Computed values

compound	space group	case	theory	result	measured
ordered W0.5Mo0.5O3	No. 38	neutral F_i center, calculated in a cell of 32 atoms	rev-vdW-DF2	net spin moment of the cell 1 μB; largest spin moment on one atom 0.375 μB	-
cubic cadmium fluoride (1 1 0) surface	-	t_film = 11.2 Å	HSE06@PBE	computed smallest direct gap 5.332 eV	bulk CdF2 (Fm-3m): smallest direct gap 8.7 eV
LiI	P63mc	(10-10) surface, 7.9 Å film	PBE+D3(BJ)	surface energy 0.24 J/m²	-
ZnAg3	No. 194	-	r²SCAN+D3(BJ)	density of states within about 0.4 eV of the Fermi level 0.263 states/eV per atom	-